NaBiTeSe (#216) | derived from AMSET without the carriers' screening of phonons (r²SCAN's bands fitted to HSE06's, with spin-orbit coupling), and from the phonons' Boltzmann equation (r²SCAN+rVV10) | peak figure of merit with holes at 900 K for the lattice scaled from 300 K: 1.01
β-BeO | HISS | calculated band gap by HISS: 10.26 eV | calculated excess of the least direct gap over the band gap by HISS: 0.04 eV [experimental value: BeO (bromellite, P63mc): band gap = 10.2 eV]
ReOs2GaGe4 (Pnn2), temperature: 300 | Boltzmann equation in PET-MAD, on a structure that the potential relaxed and DFT didn't | mean lattice thermal conductivity at 300 K by the Boltzmann equation in a learned potential: 1.56 W/(m K) | lattice thermal conductivity in its worst direction at 300 K by the Boltzmann equation in a learned potential: 1.25 W/(m K) | ratio of the best direction's lattice thermal conductivity to the worst's at 300 K by the Boltzmann equation in a learned potential: 1.42 | mean lattice thermal conductivity with one isotope of each element at 300 K by the Boltzmann equation in a learned potential: 1.57 W/(m K) | mean width of the phonons, as a share of their frequency, at 300 K by the Boltzmann equation in a learned potential: 2.68 % | share of the lattice thermal conductivity that is tunnelling between modes at 300 K by the Boltzmann equation in a learned potential: 30.26 %
chalcopyrite CuAlTe2 | HSE06+D3 | electronic permittivity: 7.71 | lowest optical vibration at Γ: 55 cm⁻¹ | highest vibration at Γ, with the longitudinal shift: 356 cm⁻¹
NH4AlGeO4 (#33) | r2SCAN meta-GGA | volume: 10.3 Å³ per atom
CrB4O6N (F-43m), temperature: 300, grain: 20 | r²SCAN+U (remark: without scattering by spins) | lattice thermal conductivity in its best direction at 300 K by the Boltzmann equation in r2SCAN+U: 107.01 W/(m K) | mean lattice thermal conductivity with one isotope of each element at 300 K by the Boltzmann equation in r2SCAN+U: 110.48 W/(m K) | lattice thermal conductivity along a at 300 K by the Boltzmann equation in r2SCAN+U: 107.01 W/(m K) | lattice thermal conductivity along b at 300 K by the Boltzmann equation in r2SCAN+U: 107.01 W/(m K) | lattice thermal conductivity along c at 300 K by the Boltzmann equation in r2SCAN+U: 107.01 W/(m K)
SbTe4 (C2/m), (001) surface | r²SCAN+rVV10 | surface energy: 0.24 J/m²
Hf6MoZn5 (#65) | r2SCAN meta-GGA | volume: 17.8 Å³ per atom
ZrSnTe3(0001) slab (#148) | r2SCAN meta-GGA | ionization potential: 4.49 eV
TaNbPo6 (#38) | r²SCAN+rVV10 | formation energy: -0.14 eV per atom
MnV3Cl8(0001) slab (#164) | r²SCAN+U+rVV10 | ionization potential: 6.08 eV
GeIr2S3 (P21) | r²SCAN+rVV10 | formation energy: -0.54 eV per atom
Ti6NbCN6 (#160) | PBEsol with the coupling to phonons | Sommerfeld coefficient γ: 23.48 mJ/(mol K²)
Na2SnBi3 (#31) | r²SCAN+rVV10 | net magnetic moment: 0.00 μB per atom
TiFe3Si2 (#164) | r2SCAN meta-GGA | calculated least direct gap: 0.73 eV
Sr2CuNiO4 (#38) | r²SCAN+U | density: 5.21 g/cm³ | energy above competing phases: 92 meV/atom
Na2Zn4W4SiO16F6 (P-1) | r²SCANh | formation energy: -2.44 eV per atom
KPtSi2P (#107) | DFT (PBEsol) | shear modulus: 44 GPa | Young's modulus: 113 GPa
AlHF2 (C2/c), temperature: 300 | Boltzmann equation in r²SCAN | mean lattice thermal conductivity in r2SCAN at 300 K: 21.0 W/(m K) | lattice thermal conductivity in its worst direction at 300 K by the Boltzmann equation in r2SCAN: 19.01 W/(m K) | ratio of the best direction's lattice thermal conductivity to the worst's at 300 K by the Boltzmann equation in r2SCAN: 1.28 | mean width of the phonons, as a share of their frequency, at 300 K by the Boltzmann equation in r2SCAN: 1.00 % | share of the lattice thermal conductivity that is tunnelling between modes at 300 K by the Boltzmann equation in r2SCAN: 1.91 %
Sc3BeB5 (#189), spin-orbit: if heavy | phonons alone in r²SCAN, at 300 K | phonon-limited resistivity at 300 K in r2SCAN, with any correction for spin-orbit coupling: 13.86 μΩ cm | mean free path of electrons at 300 K in r2SCAN, with any correction for spin-orbit coupling: 10.5 nm
MgZrN2 (#166) | HSE06 hybrid DFT | volume: 11.4 Å³ per atom
β-Ga2O3 | r²SCAN+rVV10 | volume: 10.4 Å³ per atom [experimental value: volume = 10.44 Å³/atom (273 K, diffraction)]
Pt5P5HS5Cl2 (#9) | r2SCAN meta-GGA | calculated band gap: 1.80 eV
Ra2N (#166), spin-orbit: if heavy | the bands' velocities (r²SCAN, with PBEsol's spin-orbit correction) | plasma energy in r2SCAN, with any correction for spin-orbit coupling: 2.14 eV